DFT results

formula & space group & system & measured & theory & remark & result \\
\hline
rutile VO2 & P42/mnm & - & a = 4.551, c = 2.851 Å (rutile type), density 4.65 g/cm³ (tetragonal, theoretical density) & DFT (PBE) & - & lattice parameter a 4.600 Å; c-axis length 2.852 Å; mass per unit volume 4.564 g cm⁻³; mean nearest-neighbor separation 1.931 Å \\
MgIn & Pm-3m & - & - & AM05 & - & density of states within about 0.2 eV of the Fermi energy 0.405 states/eV per atom; average v_F 15.01 10⁵ m/s \\
hafnium zirconium oxide HfZrO4 & P4/mmm, tetragonal & - & - & HSE06@PBE & - & calculated min. direct gap 5.301 eV \\
cadmium mercury zinc telluride CdHg2Zn2Te5 & Imm2, orthorhombic & - & - & DFT (PBEsol) & doubtful: the gap is so narrow that the bands may be inverted & m_h* (harmonic average over directions) 0.072 mₑ \\
ErTiC4 & Pmmm & - & - & PET-OMat-S (machine-learned potential) & - & polycrystalline shear modulus in the Voigt-Reuss-Hill approximation 110.5 GPa; Hill-averaged Young's modulus 275.9 GPa; polycrystalline Poisson's ratio ν (Hill average) 0.248; isotropic aggregate V_P 6.540 km/s; v_t (polycrystal) 3.784 km/s; Θ_D (elastic) 591.8 K \\
In4Ga4P5As3 & Cm, monoclinic & under uniaxial strain of +0.8% in the [010] direction & - & MS2 & - & calculated VBM–CBM gap 0.66 eV \\
cadmium telluride CdTe & P6_222, hexagonal & - & CdTe (F-43m): volume 34.01 Å³/atom (diffraction) & PBE+D3 & - & volume per atom 31.2 Å³/atom \\
bismuth manganese aluminum oxide Bi2MnAlO6 & R3, rhombohedral & - & - & LAK & doubtful: it includes the strain energy of another functional's geometry & heat of formation -1.98 eV atom⁻¹ \\